Simulation summary

ilmenite-type manganese metagermanate (space group R-3, No. 148) by PBE+U -> volume 11.1 Å³ per atom [expt.: MnGeO3 (Pbca): volume = 12.07 Å³/atom (diffraction)]
CuBiF4 (space group R-3m, No. 166), at p = 7.5 GPa by DFT (r2SCAN) -> mean electron effective mass 1.08 electron masses
Zr9Ni2P4 (space group P4/mbm, No. 127) by DFT (PBE) -> lattice constant a 12.07 Å, lattice constant c 3.677 Å [expt.: a = 12.086, c = 3.643 Å (296 K, diffraction)]
ScTaB2 (space group Pmn21, No. 31), +0.75% uniaxial strain parallel to [010] by AM05 -> calculated band gap 0.00 eV
cubic potassium bromoplatinate by TPSS -> formation energy -1.06 eV per atom [expt.: formation enthalpy = -1.198 eV/atom (single crystal, 298 K)]
InGaAsSb (space group P2221) by DFT (PBE) -> formation energy -0.18 eV per atom
Sr2ScNbO6 (space group P4/mmm), on the lattice of Ca2ScNbO6 by mBJ -> calculated smallest direct gap 1.734 eV
Mg4GeSiO8 (space group P3m1, No. 156), -1.6% uniaxial strain parallel to [0001] by DFT (PBEsol) -> lattice constant a 5.994 Å, lattice constant c 4.793 Å, density 3.629 g/cm³, mean distance to the nearest neighbour 1.803 Å, shortest distance from Ge to its first shell of neighbours 1.721 Å, longest distance from Ge to its first shell of neighbours 1.787 Å
Pd2GeSi (space group P4mm, No. 99), under +2.25% shear between [110] and [001] by DFT (PBEsol) -> density of states within about 0.2 eV of the Fermi level 0.246 states/eV per atom, mean Fermi velocity 7.320 10⁵ m/s, energy relative to the unstrained cell 1.766 meV/atom, shear stress 1.678 GPa
Cu3Au-type PdCu3, ε_biax = +2% in the (001) plane by PET-OMat-S (machine-learned potential) -> volume 12.9 Å³ per atom [expt.: unstrained PdCu3 (Pm-3m): volume = 12.56 Å³/atom (diffraction)]
B2 SiRu by DFT (PBEsol) -> lattice constant a 2.909 Å, density 8.711 g/cm³, mean distance to the nearest neighbour 2.519 Å, shortest distance from Ru to its first shell of neighbours 2.519 Å, longest distance from Ru to its first shell of neighbours 2.519 Å [expt.: a = 2.9 Å (α, CsCl type), density = 8.5 g/cm³ (β, B2)]
Ta2N (space group P-31m), +1.2% uniaxial strain along [0001] by DFT (PBE) -> density of states within about 0.2 eV of the Fermi level 0.360 states/eV per atom, uniaxial stress, positive in tension 3.734 GPa
Al4SbPAs2 (space group Pm, No. 6), ε_biax = -2% in the (001) plane by GFN1-xTB (tight binding) -> energy relative to the unstrained cell 7.184 meV/atom, mean in-plane stress, positive in tension -2.681 GPa
Li3Mn3SbO8 (space group C2/m), +1.2% biaxial strain in the (001) plane by DFT (PBEsol) -> volume 10.6 Å³ per atom
diaspore (HAlO2) by PBE+D3(BJ) -> formation energy -2.38 eV per atom [expt.: formation enthalpy = -2004.1 kJ/mol for Al2O2(OH)2, or -2.5964 eV/atom (diaspore, 298 K)]
In2AsP (space group P-4m2, No. 115), ε_biax = +1.2% in the (001) plane by DFT (PBEsol) (remark: without LO-TO splitting) -> highest zone-center phonon frequency 291 cm⁻¹